MACE-MPA-0 (machine-learned potential) gives NbW3Te8 in P-6m2, no. 187 (remark: doubtful: it includes the strain energy of another functional's geometry) an E_form of -0.20 eV/atom. DFT-PBE gives ordered Ge0.2Si0.8 in R-3m, no. 166 an E_form of 0.01 eV/atom. SevenNet-0 (machine-learned potential) gives W2AlN3 in P-6m2, no. 187 an E_form of -0.43 eV/atom. PET-OMat-S (machine-learned potential) predicts that TaRuIrCo in Pmmm has an E_form of -0.38 eV/atom. rVV10 gives WReS2Te2 in P3m1, no. 156 an E_form of -0.19 eV/atom. DFT-PBEsol predicts that Fe2Co4GePb in P4/mmm, no. 123 has an E_form of 0.08 eV/atom. MACE-MPA-0 (machine-learned potential) gives PtNi3Ge2Si2 in Pm, no. 6 an E_form of -0.43 eV/atom. As measured, TiO2 (phase not stated) has a formation enthalpy of -938.7 kJ/mol (298 K). DFT-PBEsol predicts that baddeleyite-type TiO2 (remark: doubtful) has an E_form of -3.11 eV/atom. DFT-r2SCAN predicts that TaNbP2 in P3m1 has an E_form of -0.62 eV/atom. SevenNet-0 (machine-learned potential) predicts that YScSi2O7 in C2/m, no. 12 (ordered C2 structure with 67% unlike-atom pairs) has an E_form of -3.23 eV/atom. SevenNet-0 (machine-learned potential) predicts that CuGaO2 in R3m, no. 160 (remark: doubtful: it includes the strain energy of another functional's geometry) has an E_form of -1.09 eV/atom. revPBE predicts that spinel Mg2VO4 (moments aligned ferromagnetically) (remark: doubtful: it includes the strain energy of another functional's geometry) has an E_form of -2.43 eV/atom. SevenNet-0 (machine-learned potential) predicts that Sr3BPO3 in P63/mmc has an E_form of -2.34 eV/atom. LAK gives TiSiO4 in P2, no. 3 (remark: doubtful: it includes the strain energy of another functional's geometry) an E_form of -3.14 eV/atom. Experimentally, Li2TiO3 (C2/c) has a formation enthalpy of -2.886 eV/atom (298.15 K, National Bureau of Standards selected value). MACE-MPA-0 (machine-learned potential) predicts that Li2TiO3 in Immm, no. 71 has an E_form of -2.75 eV/atom. SevenNet-l3i5+D3(BJ) (machine-learned potential) gives MgSc2PbO6 in Imm2, no. 44 an E_form of -2.53 eV/atom.